Simulation summary

Al2Au [No. 140], +0.75% isotropic strain within the (110) plane / PBEsol / V/N 17 Å3/atom [experiment: unstrained Al2Au (Fm-3m): volume 18.00 Å³/atom (diffraction)]
Li3Pd [No. 139], cell parameters taken from Li3In / PW91 / near-Fermi-level density of states (DOS, window half-width ≈ 0.2 eV) 0.320 states/eV per atom / Fermi-surface average of v_F 6.483 10⁵ m/s
SiC2 [P-3m1], +1% biaxial strain in the (0001) plane, other dimensions held / Tersoff (force field) / lowest ω_opt(Γ) (< 0 if imaginary) 265.2 cm⁻¹
orthorhombic tin monoselenide [No. 62], -1.2% isotropic strain within the (100) plane / LDA (remark: doubtful: the gap is so narrow that the bands may be inverted) / harmonic average of the effective mass of holes over crystal directions 0.175 m₀ [experiment: unstrained SnSe (Pnma): hole mass 0.35 m_e (photoemission)]
α-cristobalite-like carbon dioxide / LDA / bulk modulus B 145 GPa [experiment: CO2 (I, Pa-3): bulk modulus 6.1 GPa]
Sc2Cr4O9 [Pbam] / PBE+U / lattice parameter a 6.539 Å / cell length b 8.281 Å / c lattice constant 6.534 Å
KMnAs [No. 129] / PBEsol / G_VRH 18.75 GPa / Young's modulus (Voigt–Reuss–Hill average) 44.27 GPa / largest local magnetic moment (spin contribution) 3.506 Bohr magnetons / Poisson's ratio (Hill) 0.180 / longitudinal wave velocity of the polycrystalline aggregate 3.460 km/s [experiment: ordered moment 4.03 μB (for Mn, at 14 K, by neutron diffraction)]
Ba4AuCrO6 [No. 63] / PBE+U / lattice parameter a 12.99 Å / cell length b 5.906 Å / c lattice constant 12.09 Å